Simulation summary

Within DFT (LDA), B1 silver(I) chloride is found to have a cell volume per atom of 19.4 Å3/atom. As measured, it has a volume of 21.33 Å³/atom (diffraction).
NaBiTiSnO₆ (R3) (under uniaxial strain of -3% in the [112̄0] direction, other dimensions fixed) was studied in SCAN, where its electron effective mass m* equals 0.70 mₑ.
CaCu5-type lanthanum pentanickel (under an applied pressure of 16 GPa) was studied in DFT (r2SCAN) (remark: doubtful), where its net magnetization equals 0.25 μB per atom.
YCoGa₅ (P4/mmm) ((001) biaxial strain, ε = +4.5%) was studied in PBEsol+SOC, where its density of electronic states g(E) within roughly 0.2 eV on either side of the Fermi level equals 0.348 states/eV per atom.